[r2SCAN meta-GGA] Ta5N6 (P63/mcm): G = 178 GPa, modulus of elasticity in tension = 449 GPa, Poisson's ratio σ = 0.26, crystallographic density D_x = 13.5 g/cm³, bulk modulus B = 309 GPa, elastic anisotropy (universal index) = 0.01 [lab value: bulk modulus = 287 GPa (powder, synchrotron XRD in a diamond anvil cell to 41 GPa)]
[r2SCAN meta-GGA] Ni5Zn2Ga (I4/mmm): C11 = 274 GPa, C12 = 108 GPa, C13 = 175 GPa, C33 = 210 GPa, C44 = 127 GPa, C66 = 74.5 GPa
[r2SCAN meta-GGA] Zr6FeGe2 (P-62m): average Bader volume of Zr = 17.5 Å3, average Bader volume of Fe = 22.6 Å3, average Bader volume of Ge = 26.0 Å3
[r2SCAN+rVV10] TlAuPuSe3 (Cmcm): magnetization = 0.30 T
[r2SCAN+rVV10] Rb3Au3Bi2 (R-3m): per-atom electron population of the occupied Rb(4p) states = 6.0, rubidium 4p band centre (filled states only, valence band top at zero) = -11.93 eV, per-atom electron population of the occupied Au(5d) states = 9.8, gold 5d band centre (filled states only, valence band top at zero) = -3.47 eV, per-atom electron population of the occupied Bi(6s) states = 1.8, bismuth 6s band centre (filled states only, valence band top at zero) = -10.33 eV
[HSE06 hybrid DFT] CrHf3Se8 (R-3m): calculated bandgap = 0.00 eV
[r2SCAN meta-GGA] Au2ZnGa2 (P6_3/mmc): E_f = -0.19 eV per atom
[r2SCAN+rVV10] Sr3In2O5Br2 (I4/mmm): magnitude of the Br quadrupole coupling constant = 28.6 MHz, highest NQR transition frequency for Br = 14.3 MHz
[r2SCAN meta-GGA] SrCa4Ga2 (P21/m): first-neighbor distance r(Ca–Ga) = 3.06 Å, first-neighbor distance r(Sr–Ga) = 3.34 Å
[r2SCAN+rVV10] La2TeS (R-3m): DOS at the Fermi level (SOC included) = 0.30 per eV per atom
[r2SCAN meta-GGA] Cu2InVS4 (Ama2): m_e* (DOS) = 4.1 m_0, effective density of states for electrons at room temperature = 2.1e+20 per cm³, energy of the next conduction band above the lowest one = 0.00 eV, hole eff. mass = 2.5 m_0, hole density-of-states effective mass = 5.0 m_0, valence band effective density of states N_v at room temperature = 2.8e+20 per cm³
[r2SCAN meta-GGA] Ta2GaC (R3m): tantalum 5d density of states at the Fermi energy per eV per tantalum atom = 0.58, gallium 4s density of states at the Fermi energy per eV per gallium atom = 0.006, gallium 4p density of states at the Fermi energy per eV per gallium atom = 0.095, carbon 2p density of states at the Fermi energy per eV per carbon atom = 0.062